First-principles data

Experiment gives Ne (solid, Fm-3m) at ambient pressure an electron mass of 0.5 m_e (from Wannier series of methyl iodide impurity, impurity absorption spectra). LDA gives Ne (space group Fm-3m) (4 GPa) an electron effective mass of 0.69 m0.
r²SCAN predicts that Ag3PS4 (space group P-43m) has a ΔE_f of -0.23 eV atom⁻¹.
r²SCAN predicts that Au4NbCd3 (space group P4/mmm) has a bulk modulus K of 122 GPa.
r²SCAN predicts that Sn2PbCaO6 (space group Pmm2) has an electron effective mass of 0.28 m0.
PET-OMat-S (machine-learned potential) predicts that Al4Ti5 (space group P6_3/mcm) has a ΔE_f of -0.34 eV atom⁻¹.
r²SCAN gives Ge2Si5C (space group P3m1) a density of electronic states g(E) within roughly 0.2 eV on either side of the Fermi level of 0.090 states/eV per atom.
r²SCAN predicts that cubic TaPb2ScO6 (space group Fm-3m) has a calculated direct band gap of 3.071 eV.
r²SCAN+D4+SOC gives C14H9I (space group Pnma) an electron effective mass of 2.11 m0.
PBEsol gives ReCaF6 (space group R-3) (ε = -2.4% along [0001], all other strain components zero) a strong-absorption onset (α = 10 μm⁻¹) of 5.724 eV, a reflectivity at 589 nm of 4.328 %, an index of refraction at 589 nm of 1.525, a k at 589 nm of 0.000, an index of refraction at 193 nm of 1.642 and a k at 193 nm of 0.915.
r²SCAN predicts that Au2SnBi (space group P-6m2) has a cell volume per atom of 24.5 Å³/atom.
PBEsol predicts that Co4Ir4Si3Ge (space group Pm) has a net magnetization of 0.13 μ_B/atom.
HSE06 predicts that PbBaCl4 (space group P4/mmm) has a ΔE_f of -1.98 eV atom⁻¹.
PBEsol gives Cr2VTiN4 (space group Pmm2) (3 GPa) (remark: doubtful) a cell volume per atom of 8.6 Å³/atom.
HSE06 predicts that URb2Br6 (space group Fm-3m) has a net magnetization of 0.22 μ_B/atom.
PET-OMat-S (machine-learned potential) gives MnAl (space group P4/mmm) (-1.2% isotropic strain within the (001) plane) (remark: not the ground state; doubtful: it relaxed to a cell whose proportions differ from the given one's by over 8%) a cell volume per atom of 13.1 Å³/atom.
r²SCAN gives TaAu3 (space group Fm-3m) a density of electronic states g(E) within roughly 0.2 eV on either side of the Fermi level of 0.399 states/eV per atom and a ⟨v_F⟩ of 6.193 10⁵ m/s.
WC gives V2Ti5 (space group R-3m) a density of electronic states g(E) within roughly 0.2 eV on either side of the Fermi level of 1.518 states/eV per atom.
Measurements on unstrained GaAs0.4P0.6 (alloy, F-43m) find a band gap of 2.1 eV (300 K). HSE06@PBE gives Ga5P3As2 (space group C2) (-3% biaxial strain in the (010) plane) a calculated band gap of 1.78 eV.
LDA predicts that GaIn2As3 (space group Immm) has a calculated band gap of 0.00 eV.
r²SCAN gives HfPbO3 (space group R-3) a volumetric mass density of 8.408 g/cc, an avg. NN distance r_NN of 2.114 Å, a lattice parameter a of 5.487 Å, a c of 19.71 Å and a mean distance d_avg of the 6 nearest atoms from the Hf site of 2.077 Å.
MACE-MPA-0 (machine-learned potential) predicts that PtCo3Y4 (space group P4/mmm) has a bulk modulus K of 94 GPa.
optB88-vdW predicts that Mg2Ge2SbPAs2 (space group P1) has a calculated direct band gap of 0.621 eV.
PET-OMAD-S (machine-learned potential) gives Al3Ga4N2As5 (space group R3m) a bulk modulus K of 81 GPa.
r²SCAN predicts that Mg2Au3Ag4 (space group C2/m) (at 5 GPa) has a lattice parameter a of 9.252 Å, a lattice constant b of 4.035 Å, a c of 8.558 Å, a volumetric mass density of 11.88 g/cc, an avg. NN distance r_NN of 2.807 Å and a min. Au–1NN distance of 2.789 Å.